Simulation summary

According to MACE-MPA-0 (machine-learned potential), rock-salt YN (space group Fm-3m) has a volume of 14.8 Å³ per atom. When it is measured, the volume is 14.50 Å³/atom (diffraction).
At the GGA-PBEsol level, Ru2CuAl4 (space group R-3m) shows a volume of 14.1 Å³ per atom.
According to PET-OMat-S+D3(BJ) (machine-learned potential), Cd5Hg3S8 (space group P3m1) (+0.8% biaxial strain in the (11-20) plane) has a volume of 25.7 Å³ per atom.
According to PET-MAD-S 1.6 (machine-learned potential), Na3AsS4 (space group Pmn21) has a volume of 27.0 Å³ per atom.